DFT results

Crystal, Symmetry, Case, observed, Theory, Remark, Result
Ag2CeK2S4, C2/m, -1.5% [001] uniaxial strain, -, PBEsol, doubtful, directional harmonic mean hole mass ⟨1/mh*⟩⁻¹ 1.051 m₀
AlCoNO, Pmc2_1, -, -, TASK, not the ground state, max. atomic spin moment ms 2.622 Bohr magnetons
Cu3AlTi, R-3m, "ordering with R-3m symmetry, 57% of pairs unlike", -, SevenNet-0 (machine-learned potential), -, bulk elastic modulus 142 GPa
Co3SrB, Imma, -, -, r2SCAN, -, net magnetization 0.81 Bohr magnetons per atom
mercury(II) bromide, Cmc2_1, P = 3 GPa, HgBr2 (Cmc21) at ambient pressure: volume 32.73 Å³/atom (diffraction), LDA, -, volume 25.3 Å3/atom
CuLa3, Pnma, -, -, r2SCAN, -, formation enthalpy -0.07 eV atom⁻¹
CoTaScSi2, C2/m, P = 8 GPa, -, r2SCAN+rVV10, -, N(E) within ~0.2 eV of EF 0.592 states/eV per atom
Al2WTi2, C2/m, -, -, HSEsol, -, lowest q = 0 optical phonon frequency ν_opt (minus sign if imaginary) 145.9 cm⁻¹
Ge3SbO4F3, P1, -, -, GW (G0W0 from HSE06), -, calculated energy gap 4.71 eV
Co2Ru2TiHfSc2, P4mm, "[001], [110] shear strain component = +1.12%", -, PBEsol, -, N(E) within ~0.2 eV of EF 0.406 states/eV per atom; max. atomic spin moment ms 0.000 Bohr magnetons; elastic strain energy 0.315 meV per atom; shear stress σs 0.686 GPa
NiCo6Ti5, Immm, P = 1.5 GPa, -, PBEsol, -, N(E) within ~0.4 eV of EF 0.802 states/eV per atom
FeMnSi2, Fm-3m, -, -, PET-OMat-S (machine-learned potential), -, formation enthalpy -0.43 eV atom⁻¹